Simulation summary

| Compound | Space group | measured | Functional | Calculated E_g^dir [eV] |
|---|---|---|---|---|
| alpha-tin monosulfide | Pnma, No. 62 | smallest direct gap = 1.28 eV (orthorhombic puckered-layer (Pmcn), 300 K, polarized reflection/transmission) | HSEsol | 1.569 |